Calculations on theta-Al2O3 with DFT (PBE) yield an a-axis lattice constant of 11.93 angstrom, a lattice constant b of 2.941 angstrom and a c-axis length of 5.671 angstrom. Measurements on Al2O3 (C2/m) find a = 11.86, c = 5.63 Å (powder, X-ray diffraction, on the paper's own axes).